Simulation summary

crystal, space group, system, expt., theory, remark, result
vacancy-ordered double perovskite Cs2TeCl6, Fm-3m, -0.8% uniaxial strain along [110], -, GGA-PBE, doubtful, mean electron mass 0.74 m_e
Cu3In2ScO6, P-3m1, -, -, GGA-PBEsol, doubtful, hole mass (harmonic mean over directions) 4.180 m_e
B2AsSb, P-4m2, ε_biax = +2% in the (001) plane, -, WC, without LO-TO splitting, top optical phonon 648 cm-1
NbScO4, P-4m2, -, "NbScO4 (monoclinic wolframite-type, P2/c): band gap = 4.8 eV (powder, UV-vis diffuse reflectance)", GW (G₀W₀@PBEsol), -, calculated band gap 3.1 eV
4H-SnS2, -, -, "band gap = 2.22 eV (4-layer polytype, optical absorption)", DFT-LDA, -, calculated band gap 0.9 eV
ordered Ge0.5Si2.5N4, Pm, ε_biax = +2.4% in the (010) plane, -, DFT-LDA, -, mean electron mass 0.76 m_e
Sr2GaTaO6, Fm-3m, +3% biaxial strain in the (110) plane, -, HSE06@PBE, -, calculated band gap 5.6 eV
quartz (SiO2), P3221, uniaxially strained by +1% along [0001], "SiO2 (amorphous): electron mass = 0.5 m_e (film, tunnelling effective mass, thermally grown thin oxide, Fowler-Nordheim tunnelling)", GGA-PBEsol, -, mean electron mass 1.43 m_e
BiSn3Sb5Te12, -, sheet, -, DFT-LDA, -, electron affinity 4.6 eV
InBiH6, P4/mmm, "P4/mmm configuration, 33% heteroatomic pairs", -, GGA-PBE, doubtful, density of states within about 0.4 eV of the Fermi level 0.106 states/eV per atom
GaB3As2Sb2, P3m1, pressure: 12 GPa, -, PBE+D3(BJ), -, density of states within about 0.2 eV of the Fermi level 0.084 states/eV per atom
IrPd2NiGe2, P-4m2, +0.8% uniaxial strain along [001], -, GGA-PBE, -, "density of states within about 0.2 eV of the Fermi level 0.383 states/eV per atom; energy relative to the unstrained cell 0.470 meV/atom; uniaxial stress, positive in tension 1.429 GPa"
ilmenite-type LiAsO3, -, ε_biax = -0.8% in the (0001) plane, -, GGA-PBEsol, -, "energy relative to the unstrained cell 1.858 meV/atom; mean in-plane stress, positive in tension -3.380 GPa"
Al2Mo3Ti3C4, P-3m1, -, -, LAK, doubtful: it includes the strain energy of another functional's geometry, energy of formation -0.5 eV/atom
ordered Ge0.5Si0.5C, Pmm2, -, -, GGA-PBEsol, doubtful, lattice constant c 5.288 Å
CdLi2SiTe4, I-4, shear strain of +4.5% between the [100] and [001] directions, -, GGA-PBEsol, -, hole mass (harmonic mean over directions) 0.408 m_e
Li3VTe3S, R3m, -, -, GGA-PBEsol, without LO-TO splitting, top optical phonon 489 cm-1
ZrCuHg2, F-43m, +1% biaxial strain in the (001) plane, unstrained ZrCuHg2 (F-43m): volume = 21.07 Å³/atom (diffraction), r²SCAN, -, volume 19 Å³/atom
BN, Fmm2, "uniaxial [001] strain of -3%, laterally clamped", -, rev-vdW-DF2, -, "energy relative to the unstrained cell 23.50 meV/atom; uniaxial stress, positive in tension -28.37 GPa"
NbHfCaLiO6, F-43m, -, -, HSE06@PBE, -, calculated smallest direct gap 4.463 eV
Ag, -, -, "volume = 17.05 Å³/atom (293 K, diffraction)", GGA-PBE, -, volume 18 Å³/atom
cubic CaTiO3, Pm-3m, at 3 GPa, "CaTiO3 (orthorhombic perovskite, Pnma) at ambient pressure: smallest direct gap = 3.5 eV (Gamma-Gamma, approximate)", GGA-PBEsol, -, calculated smallest direct gap 2.351 eV
W2MoS6, P3m1, -3% biaxial strain in the (0001) plane, -, DFT-LDA, -, volume 16 Å³/atom
ordered GaP0.4As0.6, Imm2, -, -, r²SCAN, -, mean electron mass 0.08 m_e
ordered W0.5Mo0.5N, P3m1, -, -, r²SCAN, -, density of states within about 0.4 eV of the Fermi level 0.384 states/eV per atom
ordered InSe0.5S0.5, P-6m2, -, -, PET-OMat-S+D3(BJ) (machine-learned potential), -, shear modulus (Hill average) 16.01 GPa; Young's modulus (Hill average) 40.93 GPa; elastic constant C11 70.73 GPa; elastic constant C12 27.14 GPa; elastic constant C13 13.29 GPa; elastic constant C33 41.69 GPa
MnVB4, Pmmm, "+2.4% biaxial strain in (100), no Poisson relaxation", -, GGA-PBE, -, "density of states within about 0.2 eV of the Fermi level 0.469 states/eV per atom; spin polarisation near the Fermi level 11.19 %; largest spin moment on one atom 1.864 μB; energy relative to the unstrained cell 16.68 meV/atom; mean in-plane stress, positive in tension 13.85 GPa"
BiMg2Sb3O12, Cmm2, -, -, r²SCAN, -, bulk modulus 174 GPa
TiSeTe, -, sheet, -, DFT-LDA, -, density of states within about 0.2 eV of the Fermi level 0.422 states/eV per atom; mean in-plane Young's modulus of the sheet 55.73 N/m
ordered HfSn0.5Si0.5O4, I-4m2, "-4.5% biaxial strain in (110), no Poisson relaxation", -, HSE06@PBE, -, calculated band gap 6.1 eV
Al4O4TeSe, Cmmm, -, -, SevenNet-l3i5 (machine-learned potential), -, volume 13 Å³/atom
TiZnCO, R3m, -, -, GGA-PBE, -, shear modulus (Hill average) 36.21 GPa; Young's modulus (Hill average) 95.75 GPa; elastic constant C11 237.1 GPa; elastic constant C12 132.2 GPa; elastic constant C13 54.84 GPa; elastic constant C33 66.54 GPa